Simulation summary

## RuGe in Pm-3m, +1.2% uniaxial strain along [001]
GGA-PBEsol results
remark: without LO-TO splitting
highest Γ-point phonon frequency: 168 1/cm

## Pt2CuAl in No. 123, +3.6% axial strain along [001] at fixed cross-section
EAM (force field) results
remark: doubtful: it relaxed to a cell whose proportions differ from the given one's by over 8%; without LO-TO splitting
highest Γ-point phonon frequency: 285 1/cm

## Ta5VC3N3 in No. 44
PET-OMat-S (machine-learned potential) results
remark: without LO-TO splitting
highest Γ-point phonon frequency: 757 1/cm

## NbTi2SnO8 in No. 44
SevenNet-0 (machine-learned potential) results
remark: without LO-TO splitting
highest Γ-point phonon frequency: 653 1/cm

## GaAlP2 in No. 156, under 8 GPa pressure
r²SCAN results
remark: without LO-TO splitting
highest Γ-point phonon frequency: 495 1/cm

## Ni2AgAl in No. 225
LDA results
remark: without LO-TO splitting
highest Γ-point phonon frequency: 283 1/cm

## Ca2STe in No. 187
GGA-PBEsol results
remark: without LO-TO splitting
highest Γ-point phonon frequency: 249 1/cm

## zinc-blende InP in F-43m, +2% biaxial strain in the (001) plane
GGA-PBE results
remark: without LO-TO splitting
highest Γ-point phonon frequency: 278 1/cm
observed: unstrained InP (zinc blende (B3), F-43m): highest zone-centre phonon = 306.9 cm⁻¹ (confocal micro-Raman)

## Ca3PCl3 perovskite, strained +1.2% in shear between [110] and [001]
GGA-PBEsol results
remark: without LO-TO splitting
highest Γ-point phonon frequency: 277 1/cm

## LiC6 in No. 191, biaxially strained by +3% in the (0001) plane
PET-OMAD-S (machine-learned potential) results
remark: without LO-TO splitting
highest Γ-point phonon frequency: 1234 1/cm
observed: unstrained LiC6 (P6/mmm): highest zone-centre phonon = 1595 cm⁻¹ (Raman)

## β′-AgZn in No. 221
PBE+D3(BJ) results
remark: without LO-TO splitting
highest Γ-point phonon frequency: 166 1/cm

## WMoO6 in No. 99
GGA-PBE results
remark: without LO-TO splitting
highest Γ-point phonon frequency: 985 1/cm

## Au3Cu5Sn8 in P-3m1
SevenNet-0 (machine-learned potential) results
remark: without LO-TO splitting
highest Γ-point phonon frequency: 200 1/cm

## Ag3Zn3Sn2 in Pm
MACE-MPA-0 (machine-learned potential) results
remark: without LO-TO splitting
highest Γ-point phonon frequency: 147 1/cm

## AlN, 2D sheet, in-plane εxx = εyy = +0.8%
rev-vdW-DF2 results
remark: without LO-TO splitting
highest Γ-point phonon frequency: 832 1/cm

## GaBNAs in No. 187, +1% [11-20] uniaxial strain
LDA results
remark: without LO-TO splitting
highest Γ-point phonon frequency: 918 1/cm

## LiBaAs in No. 187
RPBE results
remark: without LO-TO splitting
highest Γ-point phonon frequency: 327 1/cm

## α-CoSO4, under 3 GPa pressure
GGA-PBE results
remark: without LO-TO splitting
highest Γ-point phonon frequency: 1153 1/cm

## Mg2ZnO3 in I4/mmm, +0.8% uniaxial strain along [100]
rigid-ion Morse (force field) results
remark: without LO-TO splitting
highest Γ-point phonon frequency: 654 1/cm

## rock-salt GeC in Fm-3m, +1.5% biaxial strain in the (001) plane
LDA results
remark: without LO-TO splitting
highest Γ-point phonon frequency: 295 1/cm

## TiW2AlCo8 in No. 156
SevenNet-l3i5 (machine-learned potential) results
remark: without LO-TO splitting
highest Γ-point phonon frequency: 400 1/cm

## Cd5PbS6 in No. 8
PET-OMat-S (machine-learned potential) results
remark: without LO-TO splitting
highest Γ-point phonon frequency: 279 1/cm

## GeSSe in No. 10
optB88-vdW results
remark: without LO-TO splitting
highest Γ-point phonon frequency: 321 1/cm

## K2HF in No. 123, biaxially strained by +3% in the (110) plane
GGA-PBEsol results
remark: without LO-TO splitting
highest Γ-point phonon frequency: 636 1/cm

## PbSiGe2 in P-4m2, on the lattice of SnSiGe2
PET-OMat-S (machine-learned potential) results
remark: without LO-TO splitting
highest Γ-point phonon frequency: 356 1/cm

## CaSrSn2Se6 in Fm-3m
SevenNet-l3i5 (machine-learned potential) results
remark: without LO-TO splitting
highest Γ-point phonon frequency: 223 1/cm

## CdAl2SnO6 in No. 164, biaxially strained by +1.5% in the (0001) plane
MACE-MPA-0+D3(BJ) (machine-learned potential) results
remark: without LO-TO splitting
highest Γ-point phonon frequency: 788 1/cm

## CaZnO2 in No. 115
GGA-PBEsol results
remark: without LO-TO splitting
highest Γ-point phonon frequency: 477 1/cm

## cadmoselite (CdSe)
PBE+D3(BJ) results
remark: without LO-TO splitting
highest Γ-point phonon frequency: 186 1/cm

## Ba3ZrHf2O9 in P4/mmm
SevenNet-0 (machine-learned potential) results
remark: without LO-TO splitting
highest Γ-point phonon frequency: 717 1/cm

## TaSi3C4 in No. 8
PET-OMAD-S (machine-learned potential) results
remark: without LO-TO splitting
highest Γ-point phonon frequency: 1094 1/cm

## Zn5S2SeTe2 in I-4m2
GGA-PBE results
remark: without LO-TO splitting
highest Γ-point phonon frequency: 284 1/cm